ZrMo2 Laves phase, ε_[110] = +0.8%, uniaxial
functional: r2SCAN meta-GGA
atomic volume: 18.3 Å³/atom
experimental value: unstrained ZrMo2 (Fd-3m): volume 18.15 Å³/atom (diffraction)

Mg3CdO4 (Cm)
functional: GGA-PBEsol
electron band mass: 0.29 m_e

Se (P3_121, trigonal), biaxially strained by -1% in the (0001) plane
functional: vdW-DF2
atomic volume: 30.6 Å³/atom
experimental value: unstrained Se (P3121): volume 26.10 Å³/atom (diffraction)

Te4Se5 (P1), +0.75% biaxial strain in the (100) plane
functional: GGA-PBEsol
a: 6.858 Å
unit cell dimension b: 6.934 Å
length of lattice vector c: 6.935 Å
density ρ: 6.012 g cm⁻³
mean nearest-neighbour (NN) spacing: 2.607 Å
distance from tellurium to the closest atom in its first coordination shell: 2.655 Å

InGaAl2O6 (Cm, monoclinic), biaxially strained by -1% in the (010) plane
functional: GGA-PBEsol
a: 12.32 Å
unit cell dimension b: 3.103 Å
length of lattice vector c: 5.780 Å
density ρ: 5.153 g cm⁻³
mean nearest-neighbour (NN) spacing: 1.820 Å
distance from gallium to the closest atom in its first coordination shell: 1.948 Å

monoclinic InSe
functional: DFT-LDA
atomic volume: 24.7 Å³/atom

CdBr2, sheet, on the lattice of CdCl2
functional: rSCAN
electron band mass: 0.38 m_e

CaFeH3 (Pm-3m, cubic)
functional: GGA-PBEsol
remark: doubtful
DOS near EF (about ±0.2 eV): 0.239 states/eV per atom
spin polarisation of the electronic states near the Fermi level: -3.89 %

CsCl-type TiCu
functional: GGA-PBE
magnetic moment per atom: 0.46 Bohr magnetons per atom

Co11Pd3 (P3m1)
functional: GGA-PBE
DOS near EF (about ±0.4 eV): 0.938 states/eV per atom
spin polarisation of the electronic states near the Fermi level: -59.67 %
largest local spin magnetic moment μ_spin: 1.745 Bohr magnetons

CoF3 (Pm-3m, cubic)
functional: MACE-MPA-0 (machine-learned potential)
energy relative to the R-3c phase: 15.12 meV/atom

GeSiN2O (P2_1, monoclinic)
functional: GGA-PBE
computed direct band gap: 3.637 eV

Zn2SnGeO6 (C2/m), +2% uniaxial strain along [001]
functional: r2SCAN meta-GGA
remark: doubtful
reciprocal of the direction-averaged inverse hole effective mass: 1.437 m_e

1T-HfS2 (P-3m1, trigonal), biaxially strained by +1% in the (0001) plane
functional: PBE+D3(BJ)
atomic volume: 21.9 Å³/atom

LaYAl2O6 (P4/mmm, tetragonal), ε_[001] = +1.6%, uniaxial
functional: GGA-PBEsol
lowest optical phonon frequency at Γ (imaginary shown as negative): -171.3 1/cm

KYCu2O4 (Amm2, orthorhombic)
functional: DFT-LDA
formation energy from the elements: -1.75 eV/atom

HfNbNO3 (P2_1, monoclinic), biaxially strained by -0.5% in the (001) plane
functional: r2SCAN meta-GGA
maximum first-shell Nb–neighbour separation r_max: 2.217 Å
out-of-plane strain ε⊥ for the (001) orientation: 0.379 %

CdHgSTe (Pmm2, orthorhombic), biaxially strained by -1% in the (001) plane
functional: GGA-PBE
maximum first-shell S–neighbour separation r_max: 2.642 Å
out-of-plane strain ε⊥ for the (001) orientation: 1.430 %

matlockite (PbFCl) (P4/nmm, tetragonal), at a pressure of 6 GPa
functional: GGA-PBE
reciprocal of the direction-averaged inverse hole effective mass: 0.832 m_e

NaVS2 (C2/m, monoclinic), biaxially strained by +3% in the (001) plane
functional: GGA-PBEsol
remark: doubtful
DOS near EF (about ±0.4 eV): 0.720 states/eV per atom

PbSb2Te4 (R-3m, rhombohedral), biaxially strained by +3% in the (0001) plane
functional: DFT-LDA
computed energy band gap: 0.00 eV

MgZnSe2 (P4/mmm, tetragonal), under +6.75% shear between [110] and [001]
functional: DFT-LDA
remark: doubtful
DOS near EF (about ±0.2 eV): 0.161 states/eV per atom

Ti3VAl2C2 (P3m1, trigonal), biaxially strained by +2% in the (0001) plane
functional: r2SCAN meta-GGA
remark: doubtful: the average over energy may be far from the value at the Fermi level itself, and can even change the other way
DOS near EF (about ±0.2 eV): 0.435 states/eV per atom

GaAl2N3 (Cmc2_1, orthorhombic)
functional: GGA-PBEsol
lowest optical phonon frequency at Γ (imaginary shown as negative): 133.2 1/cm
mean high-frequency relative permittivity: 4.957